Calculated properties

PBEsol predicts that Ir₂Ni₂SiGe (space group No. 156) (under 2.5 GPa) has a near-Fermi-level density of states (DOS, window half-width ≈ 0.2 eV) of 0.599 states/eV per atom.
PBEsol predicts that AuH (space group No. 186) has a D_calc of 14.23 g/cm3, a lattice parameter a of 2.975 Å, a cell parameter along the c axis of 6.028 Å and an Au-site bond length averaged over the 4 nearest neighbours of 1.970 Å.
Experimentally, MoB2 (phase not stated) has a Young's modulus of 569 GPa. MACE-MPA-0 (machine-learned potential) gives MoB₂ (space group No. 194) a Hill-averaged shear modulus GH of 140.4 GPa, a Hill-averaged Young's modulus of 339.9 GPa, a single-crystal elastic constant C11 of 317.2 GPa, a single-crystal elastic constant C12 of 104.0 GPa, a single-crystal elastic constant C13 of 105.2 GPa and a single-crystal elastic constant C33 of 545.0 GPa.
PBE predicts that InAlO₃ (space group No. 155) (remark: doubtful) has a mh* (harmonic average over directions) of 1.669 m0.
PET-OMAD-S (machine-learned potential) gives Lu₃ZrP₄ (space group No. 221) a Hill-averaged shear modulus GH of 46.52 GPa, a Hill-averaged Young's modulus of 118.6 GPa, a single-crystal elastic constant C11 of 217.7 GPa, a single-crystal elastic constant C12 of 22.79 GPa, a single-crystal elastic constant C44 of 26.93 GPa and a Hill-averaged Poisson ratio of 0.275.
PET-MAD-S 1.6 (machine-learned potential) predicts that Na₃V₆N₁₁ (space group No. 100) (biaxially strained by +2.4% in the (100) plane) has a strain energy per atom of 4.757 meV/atom and a mean in-plane normal stress in the tension-positive convention of 2.269 GPa.
PBE predicts that a 2D sheet of Pt₂SSe₃ (isotropic in-plane strain of +1.2%) (remark: doubtful) has an IP of 5.95 eV.
PBEsol gives Li₈WO₆ (space group No. 148) (biaxially strained by -1.5% in the (0001) plane) an ε⊥ (normal to the (0001) plane) of 1.099 %.
GFN1-xTB (tight binding) gives GaAlP2 (space group R3m) (-3% biaxial strain in the (0001) plane) a strain energy per atom of 15.44 meV/atom and a mean in-plane normal stress in the tension-positive convention of -3.807 GPa.
As measured, unstrained SnS (alpha-SnS, orthorhombic Pnma) has a smallest direct gap of 1.39 eV (single crystal, 27 K, spectroscopic ellipsometry). rev-vdW-DF2 predicts that beta-SnS ([001] axis strained uniaxially by +0.8%) (remark: doubtful) has a theoretical minimum direct band gap of 0.965 eV.
rigid-ion Morse (force field) predicts that Sr2ZrSnO6 (space group I4/m) (remark: doubtful) has an energy relative to the Amm2 phase of -12.61 meV/atom.
PBE predicts that ScGa3N4 (space group Pm-3m) (+1.5% biaxial strain in the (110) plane, other dimensions held) has a theoretical band gap Eg of 0.00 eV.
r2SCAN predicts that SnSi₄Ge₅ (space group No. 82) has a mh* (harmonic average over directions) of 0.139 m0.
Measurements on GaSb (zincblende, F-43m) at ambient pressure find a density of 5.613 g/cm³. PBEsol predicts that wurtzite GaSb (under 1 GPa) has a lattice parameter a of 4.279 Å, a cell parameter along the c axis of 7.052 Å, a D_calc of 5.687 g/cm3, a mean NN distance of 2.625 Å, a min. Sb–1NN distance of 2.625 Å and a longest Sb–neighbour distance in the first coordination sphere of 2.637 Å.
PBEsol gives In4N3As (space group P3m1) a V/N of 18.1 Å^3/atom.
HSE06@PBE predicts that Zn₃SSeTe (space group No. 156) (biaxially strained by +1.5% in the (0001) plane) has a theoretical band gap Eg of 1.13 eV.
Experiment gives unstrained Ta2O5 (Pmmm) a volume of 12.73 Å³/atom (diffraction). RPBE predicts that Ta₂O₅ (space group No. 65) (biaxially strained by +1% in the (100) plane) has a V/N of 14.4 Å^3/atom.
PET-OMat-S (machine-learned potential) gives WMo (space group No. 65) a lowest optical-branch frequency at the BZ center (negative for an imaginary mode) of 137.2 cm⁻¹.
PBE0@PBE gives CaSeS (space group No. 9) a theoretical band gap Eg of 2.29 eV.
PBEsol predicts that TiTaNb2Co4 (space group Amm2) (-0.8% uniaxial strain along [001]) has a lattice parameter a of 4.159 Å, a b of 6.554 Å, a cell parameter along the c axis of 7.825 Å, a D_calc of 10.13 g/cm3, a mean NN distance of 2.526 Å and a min. Ti–1NN distance of 2.509 Å.
LDA gives a sheet of Ge2SeTe (+2% uniaxial strain in its plane, at right angles to a shortest lattice vector, other dimensions held) a mh* (harmonic average over directions) of 0.217 m0.
Experimentally, unstrained NiCl2 (R-3m) has an ordered moment of 2.11 μB (for Ni). LDA gives CdCl2-type NiCl2 (space group R-3m) (-3% biaxial strain in the (0001) plane) a mh* (harmonic average over directions) of 1.137 m0 and a max. atomic spin moment ms of 1.403 Bohr magnetons.
PBEsol gives TbAl₄ (space group No. 74) (biaxially strained by -1% in the (001) plane) a net magnetic moment μ of 1.15 Bohr magnetons per atom.
EAM (force field) predicts that PtPdAu₂ (space group No. 10) has a Hill-averaged shear modulus GH of 37.25 GPa, a Hill-averaged Young's modulus of 104.9 GPa, a Hill-averaged Poisson ratio of 0.408, a vL (polycrystal) of 3.632 km/s, a polycrystalline shear wave velocity of 1.429 km/s and a θD from elastic constants of 192.0 K.